r2SCAN+rVV10 predicts that the (010) surface of Zr-Co-Ni compound Zr2CoNi in P2_1/m (thickness t = 8.0 Å) has a surface energy σ of 2.32 J/m².

PET-OMat-S (machine-learned potential) predicts that europium zinc germanide (EuZn2Ge2) in I4/mmm has a mean atomic volume of 20.2 Å3/atom.

HISS predicts that a sheet of WO2F2 (remark: doubtful) has a computed widest band gap in the vicinity of the Fermi level of 2.323 eV.

PBEsol predicts that the (11-20) surface of YFeGe2 in R-3m (6.0 Å film) (remark: not the ground state) has a surface energy σ of 1.49 J/m².

HSE06 predicts that the (11-20) surface of barium strontium oxide (BaSrO2) in P-6m2 (thickness t = 5.5 Å) has an ionization potential (IP) of 3.00 eV.

DSH predicts that Va_N⁰ (next to 1 Al and 3 Ga) in Ga5AlN4P2 in P3 (cell size N_atoms = 36) has a computed energy gap between occupied and unoccupied states of 0.000 eV.

Experiment gives GeS0.25Se0.75 (alloy, Pnma) a band gap of 1.27 eV (nanostructure, diffuse reflectance). GW (G₀W₀@r2SCAN) gives Ge4SSe3 in P2_1/m a computed E_gap of 1.38 eV.

r2SCAN+SOC predicts that Ge_Al⁰ in yttrium platinum aluminum germanide (Y3PtAl3Ge2) in P-62m (cell size N_atoms = 27) has a D(E) averaged from about 0.4 eV below to about 0.4 eV above EF of 0.370 states/eV per atom.

In experiments on TlCuHfS3 (Cmcm), a = 3.694, b = 14.03, c = 9.75 Å (single crystal, single-crystal X-ray diffraction, on the paper's own axes). HSE06 predicts that thallium copper hafnium sulfide (TlCuHfS3) in Cmcm has a cell parameter a of 3.718 Å, a unit-cell parameter b of 14.36 Å, a length of lattice vector c of 9.779 Å, a density of 6.904 g/cm^3, an average nearest-neighbor distance of 2.498 Å and a shortest interatomic distance of 2.291 Å.

vdW-DF2 predicts that the (10-11) surface of A-type Pu2O3 (thickness t = 8.5 Å) has a maximum local spin moment of 5.043 μB.

SevenNet-l3i5 (machine-learned potential) gives the (11-20) surface of neodymium aluminum germanide (NdAl2Ge2) in P-3m1 (thickness t = 6.3 Å) a surface energy σ of 0.78 J/m².

r²SCAN predicts that magnesium zinc cadmium oxide (Mg2Zn2CdO5) in Imm2 has a mixing enthalpy with respect to Imm2 Mg2Zn3O5 and Imm2 Mg2Cd3O5 of 5.762 meV/atom.

r²SCAN predicts that Va_Sn⁰ in Rb-Cd-Sn compound Rb2CdSn in Cmcm (cell size N_atoms = 32) has an average nearest-neighbor outward relaxation at the defect site of -0.119 Å and a largest host-atom relaxation distance of 0.193 Å.

r2SCAN+SOC gives the (100) surface of lanthanum platinum rhodium germanide (LaPtRhGe2) in P4/nmm (thickness t = 6.4 Å) a surface energy σ of 1.38 J/m².

PBEsol+DMFT gives the Sc-Pd-Ag compound Sc3Pd2Ag in P4/mmm a largest long-lived d-shell local moment in the paramagnetic state of 0.011 μB, a largest instantaneous d-electron local moment of 0.737 μB and a mass enhancement factor of 1.004.

DD-r2SCANH predicts that In6TeS3Se2 in P3m1 has a computed widest band gap in the vicinity of the Fermi level of 1.177 eV and a computed energy gap between occupied and unoccupied states of 1.177 eV.

HSE06 gives Cd_In in CuInBrI3 in P1 (1 of 5 replaced) a computed widest band gap in the vicinity of the Fermi level of 2.458 eV and a computed energy gap between occupied and unoccupied states of 0.000 eV.

PBEsol predicts that vanadium cobalt nickel silicide (VCo2NiSi5) in P3m1 has a ΔHf of -0.52 eV atom⁻¹.

r²SCAN predicts that HgCoC4N4S4 in C2 has a cell parameter a of 15.70 Å, a unit-cell parameter b of 4.590 Å and a length of lattice vector c of 11.10 Å.

optPBE-vdW gives scandium ruthenium nickel silicide (ScRuNiSi2) in I-4m2 (remark: doubtful: it includes the strain energy of another functional's geometry) a ΔHf of -0.73 eV atom⁻¹.

PBEsol gives the (100) surface of Fr2TaOCl5 in I4mm (3.5 Å film) a computed E_gap of 2.85 eV.

PBEsol predicts that Cr_Cu⁰ in Cr-Pt-Cu compound CrPt6Cu in Fm-3m (32-site supercell, all Δμ = 0 relative to the elemental phases) has a formation enthalpy of -0.81 eV.

r²SCAN predicts that the (010) surface of Bi3SbTe2 in C2/c (thickness t = 7.0 Å) has a surface energy σ of 0.34 J/m².

r²SCAN gives the Ir-Co-Ni compound IrCo5Ni in Cm a D(E) averaged from about 0.4 eV below to about 0.4 eV above EF of 0.938 states/eV per atom, a degree of spin polarisation around EF of -62.03 % and a maximum local spin moment of 1.950 μB.